{"compound": "AuGe4K3", "space_group": "Pmmn", "system": "(110) surface plane", "method": "r2SCAN", "ionization potential [eV]": 2.1}
{"compound": "C15b CaMgNi4", "method": "r2SCAN", "largest atomic moment [μB]": 0.40, "magnetisation [T]": 0.19, "size of the spin polarisation at Fermi level [%]": 47, "lead of parallel spins over the best other order [meV per magnetic atom]": 9.4}
{"compound": "layered antiperovskite Br3Li7O2", "space_group": "I4/mmm", "method": "r2SCAN", "volume [Å³/atom]": 14, "measured": "volume = 14.66 Å³/atom (diffraction)"}
{"compound": "Co10Ge3O16", "space_group": "R-3m", "system": "(10-17) surface plane", "method": "r2SCAN", "remark": "may be polar", "surface energy [J/m2]": 1.3}
{"compound": "Ir2SiY2", "space_group": "Immm", "method": "r2SCAN", "density [g/cm³]": 9.95, "energy above competing phases [meV/atom]": 50, "cohesive energy [eV/atom]": 6.44, "states at Fermi level [per eV per atom]": 0.70}
{"compound": "CaHfGeO5", "space_group": "C2/c", "method": "r2SCAN", "volume [Å³/atom]": 13}
{"compound": "rozenite (FeSO4·4H2O)", "method": "r2SCAN+U+rVV10", "remark": "the magnetic order is undecided", "largest atomic moment [μB]": 3.51, "magnetisation [T]": 0.00, "lead of parallel spins over the best other order [meV per magnetic atom]": 0.0}
{"compound": "Co6FeGa5", "space_group": "Cmmm", "method": "r2SCAN", "shear modulus [GPa]": 94, "Young's modulus [GPa]": 241}
{"compound": "AgHg2AlS4", "space_group": "I-42m", "method": "the RPA on a reaction (on r2SCAN's orbitals)", "energy to give off solid S by the RPA [eV per S atom]": 0.38}
{"compound": "BaCoF7Zn", "space_group": "P21/c", "method": "PBEsol+DMFT at 600 K, paramagnetic", "largest instantaneous local moment along one axis by DMFT [μB]": 3.82, "paramagnet's largest lasting local moment along one axis by DMFT [μB]": 3.80, "gap of the paramagnet by DMFT [eV]": 3.89}
{"compound": "C2ScTa", "space_group": "R-3m", "method": "r2SCAN", "volume [Å³/atom]": 12}
{"compound": "pyrite-type PtBi2", "space_group": "Pa-3", "method": "r2SCAN", "bulk modulus [GPa]": 93}
{"compound": "Na4S4Sn", "space_group": "P-421c", "system": "(101) surface plane", "method": "r2SCAN", "surface energy [J/m2]": 0.3}
{"compound": "K2N2Si", "space_group": "Ibam", "method": "r2SCAN", "calculated band gap [eV]": 2.6}
{"compound": "α-AlBaF5", "method": "r2SCAN", "magnetic moment [μB/atom]": 0.0}
{"compound": "GaLaTe2", "space_group": "P21/m", "method": "HSE06", "calculated band gap [eV]": 1.5}
{"compound": "AsSc3Te3", "space_group": "I4132", "system": "(110) surface plane", "method": "r2SCAN+rVV10", "surface energy [J/m2]": 0.7}
{"compound": "LaO11Ta3Zr", "space_group": "C2", "method": "HSE06", "calculated least direct gap [eV]": 5.07, "calculated band gap with spin-orbit coupling [eV]": 4.85}
{"compound": "AgBi2Pt", "space_group": "P-3m1", "system": "(02-21) surface plane", "method": "r2SCAN+rVV10", "surface energy [J/m2]": 0.8}
{"compound": "GeLaPd2Sb", "space_group": "P4/nmm", "system": "(112) surface plane", "method": "r2SCAN", "work function [eV]": 4.0}
{"compound": "L12 TiPt3", "space_group": "Pm-3m", "method": "the RPA on formation and cohesion (on r2SCAN's orbitals)", "remark": "from hcp Ti", "formation energy by the RPA [eV per atom]": -0.88}
{"compound": "CuGaTi2", "space_group": "P4/mmm", "method": "r2SCAN", "formation energy [eV/atom]": -0.3}
{"compound": "BaSrCu2O4", "space_group": "P4/mmm", "system": "(113) surface", "method": "r2SCAN", "surface energy [J/m2]": 0.9}
{"compound": "Mn3Zn5", "space_group": "Cmmm", "method": "r2SCAN", "formation energy [eV/atom]": -0.1}